When hexagonal Ba2Cu2BiAs [P-6m2] (P-6m2 order with 0% unlike pairs) is calculated with DFT (PBEsol), the electronic DOS in a window of about ±0.4 eV centered on the Fermi energy is 0.296 states/eV per atom.

When cubic TaCo2 [Fd-3m] (-1.5% uniaxial strain along [111]) is calculated with DFT (PBEsol), the a is 6.628 angstrom, the ρ_calc is 13.64 g cm⁻³, the average nearest-neighbor distance ⟨dNN⟩ is 2.458 angstrom, the shortest bond length from Co to its first coordination sphere is 2.328 angstrom, the longest Co–X distance (X = first-shell neighbor) is 2.358 angstrom and the average lateral strain is 0.397 %. When unstrained TaCo2 (α, MgZn2 type, P63/mmc) is measured, the density is 12.73 g/cm³ (X-ray density, X-ray diffraction). When unstrained TaCo2 (MgCu2 type (C15), Fd-3m) is measured, a = 6.732 Å.

We ran DFT (PBEsol) on trigonal Hf2Ni4ZnGa [P-3m1] and found that its cell volume per atom is 13.9 A^3/atom.

When Mo2Al3 [I4/mmm] (-2.4% biaxial strain in the (001) plane) is calculated with AM05, the computed bandgap is 0.00 eV.

We ran MACE-MPA-0 (machine-learned potential) on hexagonal FeGe [P6/mmm] (+3% uniaxial strain along [0001]) and found that its strain energy per atom is 8.872 meV/atom and its longitudinal stress in uniaxial tension (+) or compression (−) is 6.401 GPa.

We ran DFT-LDA on orthorhombic Mn3P4 [Immm] and found that its electronic DOS in a window of about ±0.2 eV centered on the Fermi energy is 0.598 states/eV per atom, its spin polarisation of the electronic states near the Fermi level is 0.76 % and its maximum site-projected spin moment is 3.439 μ_B.

When Ga2TeSe [P63mc] is calculated with r2SCAN0, the computed bandgap is 2.15 eV. When GaTe0.5Se0.5 (alloy, monoclinic, C2/m) is measured, the band gap is 1.8 eV (nanostructure, photoluminescence).

We ran DFT (PBEsol) on tetragonal ordered Si0.5Sn0.5 [I-4] (+1.6% biaxial strain in the (001) plane) and found that its harmonic mean of the directional hole effective masses is 0.085 m0, its strain energy per atom is 4.258 meV/atom and its average in-plane stress (tensile positive) is 1.579 GPa.

We ran BEEF-vdW on tetragonal CoAl8 [I4/mmm] and found that its computed bandgap is 0.00 eV.

We ran r2SCAN meta-GGA on AgCuSnTe3 [P21/m] (+1.6% uniaxial strain along [100], other dimensions held) and found that its electronic DOS in a window of about ±0.4 eV centered on the Fermi energy is 0.453 states/eV per atom, its strain energy per atom is 1.321 meV/atom and its longitudinal stress in uniaxial tension (+) or compression (−) is 1.043 GPa.

We ran PBEsol+D3(BJ) on tetragonal PbZnS2 [P4/mmm] and found that its electronic DOS in a window of about ±0.2 eV centered on the Fermi energy is 0.192 states/eV per atom and its Fermi velocity averaged over the Fermi surface is 7.385 10⁵ m/s.

We ran rev-vdW-DF2 on rhombohedral HfSe2 [R-3m] and found that its cell volume per atom is 25.6 A^3/atom.

We ran SCAN on trigonal GaAl3AsSb3 [P3m1] and found that its cell volume per atom is 27.8 A^3/atom.

We ran OFR2 on Sc2Pt8Bi [P4/mmm] and found that its electronic DOS in a window of about ±0.4 eV centered on the Fermi energy is 0.442 states/eV per atom.

When trigonal In4Al2P3As3 [P3m1] is calculated with HSE06 hybrid DFT, the absorption edge at α = 10 μm⁻¹ is 2.861 eV, the reflectance R at λ = 589 nm is 28.65 %, the refractive index at 589 nm is 3.295, the 589 nm extinction coefficient is 0.161, the refractive index at 193 nm is 1.573 and the 193 nm extinction coefficient is 2.833.

We ran LAK on tetragonal ordered ZnTe0.5Se0.5 [P-4m2] and found that its electron effective mass is 0.13 m0.

We ran WC on rhombohedral Mg2Fe3Ge [R-3m] and found that its net spin moment is 0.95 μ_B/atom.

When monoclinic GeGa2S4 [C2/m] is calculated with r2SCAN0, the computed bandgap is 1.33 eV.

When tetragonal Ta4Nb3W [P4/mmm] is calculated with DFT (PBEsol), the electronic DOS in a window of about ±0.2 eV centered on the Fermi energy is 1.217 states/eV per atom.

We ran rev-vdW-DF2 on monoclinic Se3Te2 [Cc] (+3.6% biaxial strain in the (001) plane) (remark: doubtful) and found that its strain energy per atom is 2.422 meV/atom.

When YAgO2 [R-3m] is calculated with B3PW91, the computed min. direct gap is 4.794 eV.

When tetragonal CuIn3Sb2Se2 [P-4m2] is calculated with PET-OMAD-S (machine-learned potential), the G_Hill is 18.07 GPa, the Young's modulus E in the Hill approximation is 48.26 GPa, the second-order elastic constant C11 is 84.24 GPa, the second-order elastic constant C12 is 28.98 GPa, the second-order elastic constant C13 is 41.49 GPa and the second-order elastic constant C33 is 53.59 GPa.

We ran DFT-LDA on tetragonal BiInOS2 [P4/nmm] and found that its cell volume per atom is 19.3 A^3/atom.

We ran TASK on tetragonal AgAlGeS4 [I-4] and found that its computed bandgap is 2.96 eV.

We ran r2SCAN meta-GGA on orthorhombic CrFe2Si3 [Cmmm] and found that its Voigt-Reuss-Hill Poisson ratio ν_VRH is 0.231, its speed of sound (longitudinal, polycrystalline) is 7.838 km/s, its transverse acoustic velocity vT in polycrystalline form is 4.638 km/s and its Debye temperature from elastic constants is 640.4 K.

We ran HSE06 hybrid DFT on CoPd4Ni2Cu [P4mm] (+2% biaxial strain in the (001) plane, other dimensions held) (remark: doubtful: it relaxed to a cell whose proportions differ from the given one's by over 8%) and found that its electronic DOS in a window of about ±0.2 eV centered on the Fermi energy is 0.442 states/eV per atom, its spin polarisation of the electronic states near the Fermi level is -56.78 %, its maximum site-projected spin moment is 2.316 μ_B, its strain energy per atom is 14.21 meV/atom and its average in-plane stress (tensile positive) is 6.280 GPa.

We ran LAK on orthorhombic Li5NI2 [Immm] (on the lattice of Li5NBr2) and found that its computed min. direct gap is 2.904 eV.

When monoclinic CuSn2As3 [Cc] is calculated with SOGGA11, the heat of formation is -0.04 eV/atom.

We ran r2SCAN+rVV10 on tetragonal V3Mn2Al [P4/mmm] and found that its cell volume per atom is 12.3 A^3/atom.

When trigonal InAl2 [P-3m1] (-1% biaxial strain in the (0001) plane) is calculated with PET-MAD-S 1.6 (machine-learned potential) (remark: without LO-TO splitting), the ω_max(Γ) is 289 cm^-1.

When tetragonal Co2AgCu3 [P4/mmm] is calculated with DFT (PBEsol), the net spin moment is 0.55 μ_B/atom.

We ran DFT (PBEsol) on cubic TiMnFePt [F-43m] and found that its compression modulus is 199 GPa.